Calculated properties

Calculations on Ta7V6 [R-3m] with HSE06 (remark: doubtful: it includes the strain energy of another functional's geometry) yield a ΔH_f of -0.10 eV atom⁻¹.
Calculations on the (101) surface of CaLaCo4As4 [P4/mmm] (11.1 Å film) with PBEsol yield an avg. NN distance r_NN of 2.394 Å, a separation of the film's two opposite outermost atomic planes of 10.21 Å and a shortest interatomic distance d_min of 2.189 Å.
Calculations on LaYAgAl(110) [#99] (7.6 Å thick film) with SevenNet-0 (machine-learned potential) yield a surface energy σ of 0.68 J m-2.
Calculations on In2AlGa3N2As4 [P1] with PBEsol yield a mass per unit volume of 5.572 g/cc, an avg. NN distance r_NN of 2.163 Å, a unit cell dimension a of 6.566 Å, a b lattice parameter of 6.566 Å, a lattice parameter c of 6.640 Å and an average nearest-neighbor distance for aluminum atoms of 1.872 Å.
With r2SCAN, we obtain for Li-site Zn (Zn_Li) in LiFeSiO₄ [#7] (on 1 of 4 sublattice sites) a unit cell dimension a of 5.004 Å, a b lattice parameter of 5.514 Å, a lattice parameter c of 7.826 Å, an average bond length at the dopant site (4 nearest neighbors) of 1.955 Å and a per-atom volume change ΔV/V_0 of 1.315 %.
With HSE06, we obtain for P-site Se (Se_P) in Th₃P₄ [#220] (on 1 of 16 sublattice sites) a calculated largest energy gap near the Fermi level of 0.635 eV and a calculated highest occupied to lowest unoccupied eigenvalue gap of 0.000 eV. In experiments on undoped Th3P4 (I-43d), the band gap is 0.44 eV (experimental value quoted from Schoenes et al.).
Calculations on W-site Ir (Ir_W) in 2H-WSe₂ (on 1 of 8 sublattice sites) with HSE06+D3(BJ) yield an energy of substitution of 3.19 eV.
Calculations on the (010) surface of CdHgS2 [Pmc21] (21.5 Å film) with WC yield a conduction band minimum below the vacuum level of 5.21 eV.
Calculations on MgZn₂N₂(101̄1) [#164] (12.8 Å thick film) with optPBE-vdW yield a valence band maximum below the vacuum level of 4.01 eV.
Calculations on Ge-site Co (Co_Ge) in chalcopyrite CdGeP₂ [#122] (on 1 of 8 sublattice sites) with PBEsol yield an energy of substitution of 0.92 eV.
Calculations on Zn₃S₂Te(112̄0) [#156] (5.9 Å thick film) with r2SCAN yield a surface energy σ of 0.37 J m-2.
With PBEsol, we obtain for Sn-site As (As_Sn) (4-fold site) in ordered SrMg₂Sn₁.₅Ge₀.₅ [#21] (on 1 of 9 sublattice sites) a unit cell dimension a of 6.647 Å, a b lattice parameter of 6.642 Å, a lattice parameter c of 11.81 Å, an average bond length at the dopant site (4 nearest neighbors) of 2.657 Å and a per-atom volume change ΔV/V_0 of -1.113 %.
With HSE06, we obtain for PtCu₂Al(100) [#119] (3.7 Å thick film) (remark: doubtful: it includes the strain energy of another functional's geometry) a surface energy σ of 1.56 J m-2.
Calculations on Sb substituting for Ge in Zr4RhGe [I422] (1 in 4) with HSE06 yield a density of states within about 0.4 eV of the Fermi energy of 0.751 states/eV per atom.
With r2SCAN, we obtain for K-site Ba (Ba_K) in beta1-K₂ThF₆ (on 1 of 12 sublattice sites) a unit cell dimension a of 6.582 Å, a lattice parameter c of 3.834 Å, an average bond length at the dopant site (9 nearest neighbors) of 2.704 Å and a per-atom volume change ΔV/V_0 of 1.058 %.
With LDA, we obtain for the (110) surface of MoRh [P4/mmm] (11.5 Å film) a workfunction of 4.79 eV.